DFT results

r²SCAN+rVV10 run on In3Al3AsP2Bi3 (Cm, no. 8) finished: bulk modulus = 55 GPa
SevenNet-l3i5 (machine-learned potential) run on SnSi2Ge3 (Imm2, no. 44) finished: volume = 24.0 Å³ per atom
r²SCAN+D3(BJ)-ATM run on polar orthorhombic ZrO2 finished: volume = 11.3 Å³ per atom; vs observed: volume 11.28 Å³/atom (diffraction)
r2SCAN meta-GGA run on WC (Cmcm), (001) surface, 8.9 Å film finished: work function = 4.61 eV; vs observed: WC (P-6m2): work function 3.6 eV (298 K)
r2SCAN meta-GGA run on TaV2MoO6 (R3, no. 146) finished: largest spin moment on one atom = 2.084 μB
DFT (PBE) run on GeSiS3O (P1, no. 1) finished: calculated band gap = 2.51 eV
PET-OMAD-S (machine-learned potential) run on NaPtInPb (F-43m, no. 216) finished: formation energy = -0.21 eV per atom
vdW-DF-cx run on BaH2 (Pnma), (100) surface, 13.3 Å film finished: electron affinity = 1.61 eV
DFT (PBEsol) run on InGaO3 (R3c, no. 161) finished: volume = 11.1 Å³ per atom; vs observed: InGaO3 (P63/mmc): volume 11.42 Å³/atom (diffraction)
HSE06@PBE run on LaLuO3 (P-3m1, no. 164) finished: calculated widest gap near the Fermi level = 5.705 eV, calculated gap between filled and empty levels = 5.705 eV; vs observed: LaLuO3 (perovskite, Pnma): optical gap 5.6 eV
SevenNet-l3i5 (machine-learned potential) run on (0001)-oriented SnO2 surface (P3221, no. 154), 10.6 Å thick film finished: surface energy = 0.50 J/m²
DFT (PBE) run on CaZn2Sb2 (P-3m1, no. 164), neutral vacancy on the antimony sublattice (V(Sb)), 30-atom supercell, elemental reference states finished: formation energy = 1.99 eV
DFT (PBEsol) run on (010)-oriented Zn2SSe surface (Pmc21, no. 26), 20.5 Å thick film (remark: doubtful: it includes the strain energy of another functional's geometry) finished: surface energy = 0.47 J/m²
r2SCAN meta-GGA run on MnO (R-3m, no. 166), neutral vacancy on the oxygen sublattice (V(O)), 28-atom host supercell, Mn-rich regime (remark: doubtful: it includes the strain energy of another functional's geometry) finished: formation energy = 1.10 eV
PW91 run on Mg3As2 (Pn-3m, no. 224) finished: hole mass (harmonic mean over directions) = 0.504 m_e
DFT (PBEsol) run on WMoSeTeS2 (P3m1, no. 156) (remark: doubtful: it includes the strain energy of another functional's geometry) finished: energy of mixing from WMoSeTe3 and WMoSeS3 in the P3m1 structure = 18.32 meV/atom
DFT (PBEsol) run on (010)-oriented Ga3AsBi2 surface (Imm2, no. 44), 13.0 Å thick film finished: mean distance to the nearest neighbour = 2.559 Å, distance between the film's outermost nuclei = 11.31 Å, shortest distance between two atoms = 2.449 Å
MEAM (force field) run on (111)-oriented L12 VPt3 surface, 4.5 Å thick film finished: surface energy = 1.88 J/m²
DFT-LDA run on Nb3WC4 (Pm-3m) finished: formation energy = -0.45 eV per atom
WC run on TiSe2, antimony incorporated on the titanium sublattice (Sb(Ti)) in a sheet, +3% in-plane biaxial strain, 14.3% Sb doping finished: density of states within about 0.4 eV of the Fermi level = 0.242 states/eV per atom
DFT (PBEsol) run on Pt3PdGeSi3 (Pm, no. 6), aluminum incorporated on the silicon sublattice (Al(Si)) (next to 2 Pd, 4 Pt and 2 Si), Al doping level: 16.7% finished: density of states within about 0.4 eV of the Fermi level = 0.250 states/eV per atom
PBEsol+D3(BJ) run on SiO2, (100) slab, t ≈ 13 Å, outermost O atoms replaced with Se (remark: doubtful) finished: density of states within about 0.2 eV of the Fermi level = 0.060 states/eV per atom
PBE+D3(BJ) run on TiPt2S2Se4 (P3m1, no. 156) finished: lattice constant a = 3.631 Å, lattice constant c = 15.47 Å
SevenNet-0 (machine-learned potential) run on CoNi3Si8 (Cmmm, no. 65), neutral antisite silicon on the nickel sublattice (Si(Ni)) (site 1 of 2), 24-atom supercell, elemental reference states finished: formation energy = 2.53 eV